Sc5Sb4S (Immm) by DFT-LDA => average DOS within approximately ±0.2 eV of the Fermi level 0.291 states/eV per atom
ordered HfS1.5Se0.5 (R3m) by HSE06+D3(BJ) => computed bandgap 0.91 eV
Pt8Sn (I4/mmm) by DFT-LDA => computed bandgap 0.00 eV
YbPt5 (P6/mmm), +0.8% uniaxial strain along [0001] by DFT (r2SCAN) (remark: doubtful: two programs disagree under PBEsol) => average DOS within approximately ±0.2 eV of the Fermi level 0.565 states/eV per atom
AuMnO2 (R-3m) by BLYP => average DOS within approximately ±0.2 eV of the Fermi level 0.410 states/eV per atom, average Fermi velocity 2.149 10⁵ m/s, spin polarization P close to the Fermi level 99.33 %, largest atomic spin magnetic moment 3.772 μB
In2GaSe2S (P3m1) by HSE06+D3 => electron effective mass m* 0.16 m₀
Ni3AuSn2 (P6/mmm) by PET-OMat-S (machine-learned potential) => C44 55.27 GPa, Voigt-Reuss-Hill Poisson ratio ν_VRH 0.321, polycrystalline longitudinal sound velocity 4.383 km s⁻¹, v_t (polycrystal) 2.251 km s⁻¹, θ_D^el 291.5 K
IrIn4 (Im-3m), on the lattice of FeIn4 by optB88-vdW => average DOS within approximately ±0.2 eV of the Fermi level 0.789 states/eV per atom
TiGaCl6 (R-3) by DFT (PBEsol) => crystallographic density D_x 3.185 g cm⁻³, mean NN distance 2.373 Å, lattice parameter a 6.044 Å, length of lattice vector c 16.33 Å, average Cl-site bond length (2 nearest neighbors) 2.402 Å
Ga2NAs (R3m), +0.8% biaxial strain in the (0001) plane by SevenNet-0 (machine-learned potential) => energy relative to the unstrained structure 0.920 meV/atom, average in-plane normal stress (+ tensile, − compressive) 1.035 GPa
Pt3PdTe8 (R-3m) by rev-vdW-DF2 => computed bandgap 0.00 eV
AuZnAs (P63mc) by DFT (PBEsol) => bulk modulus K 77 GPa
Au2CuSn4 (C2/m), (010) plane strained biaxially by +1.5% by DFT (PBEsol) (remark: doubtful) => energy relative to the unstrained structure 3.113 meV/atom
CsMnNiCl6 (P312) by MACE-MPA-0 (machine-learned potential) => bulk modulus K 18 GPa
MnFe2MgN (P4/mmm), (001) plane strained biaxially by +1% by SOGGA => magnetic moment per atom 0.83 μB/atom
wurtzite-stannite Cu2HgGeS4 (Pmn21), (010) plane strained biaxially by +2.25% by TPSSh => computed smallest direct gap 0.807 eV [measured: unstrained Cu2HgGeS4 (high-temperature orthorhombic, Pmn21): band gap 1.6 eV]
Pt3Ag5 (P4/mmm) by DFT (PBEsol) => θ_D^el 245.5 K
C6H2B2Cl2O4 (P-1), at 1 GPa by r²SCAN+D3(BJ) (remark: doubtful) => hole effective mass (harmonic mean over directions) 1.661 m₀
Al5CoPd3Pt (Pmm2) by hybrid DFT (HSE06) => average DOS within approximately ±0.2 eV of the Fermi level 0.251 states/eV per atom, spin polarization P close to the Fermi level -4.62 %, largest atomic spin magnetic moment 1.590 μB
SnGeO4 (Cmmm), +1.2% biaxial strain in the (100) plane by vdW-DF-C09 => hole effective mass (harmonic mean over directions) 1.393 m₀
Pb3SiO5 (I4/mcm), on the lattice of Ba3SiO5 by RS-DDH => computed bandgap 2.82 eV
zinc(II) sulfide (P63mc), uniaxial strain ∥ [1-100]: +2.25%, transverse dimensions constant by DFT (r2SCAN) => mean NN distance 2.346 Å, minimum first-shell distance around S 2.345 Å, maximum first-shell S–neighbour separation r_max 2.362 Å
Cd5Mg2STe6 (Cm) by DFT (PBEsol) => mean atomic volume 32.4 A^3/atom
Ca2CdPBi (Cmc21), uniaxially strained by -0.75% along [100] by SevenNet-l3i5 (machine-learned potential) (remark: doubtful: it relaxed to a cell whose proportions differ from the given one's by over 8%) => mean atomic volume 27.4 A^3/atom
Ag2HgZrS2Te2 (C2) by DFT (r2SCAN) => computed bandgap 0.58 eV
NbMoCr2N2 (P4mm), (001) plane strained biaxially by -1% by SevenNet-l3i5 (machine-learned potential) => energy relative to the unstrained structure 2.762 meV/atom, average in-plane normal stress (+ tensile, − compressive) -3.932 GPa
Heusler MnCo2Si (Fm-3m), -0.8% biaxial strain in the (001) plane by DFT (PBEsol) => average DOS within approximately ±0.2 eV of the Fermi level 0.303 states/eV per atom, average Fermi velocity 5.122 10⁵ m/s, spin polarization P close to the Fermi level 95.89 %, largest atomic spin magnetic moment 2.926 μB, energy relative to the unstrained structure 1.328 meV/atom, average in-plane normal stress (+ tensile, − compressive) -2.537 GPa [measured: unstrained MnCo2Si (L21, Fm-3m): ordered moment 3.6 μB (for Mn)]
UAsTe (I4/mmm) by DFT-LDA => mean atomic volume 23.0 A^3/atom [measured: volume 24.79 Å³/atom (diffraction)]
Mg2VO3 (Immm), uniaxially strained by +2% along [010] by TASK => magnetic moment per atom 0.00 μB/atom
tin monocarbide (P-6m2) by DFT (PBEsol) => average DOS within approximately ±0.2 eV of the Fermi level 0.476 states/eV per atom, average Fermi velocity 7.994 10⁵ m/s, ΔE (vs. R3m phase) 802.8 meV/atom
ordered Na0.8Li0.2I (R-3m), (11-20) plane strained biaxially by -2% by hybrid DFT (HSE06) => computed bandgap 4.67 eV
tantalum(IV) oxide (P-3m1) by rVV10 => mean atomic volume 12.8 A^3/atom [measured: TaO2 (I41/a): volume 11.31 Å³/atom (diffraction)]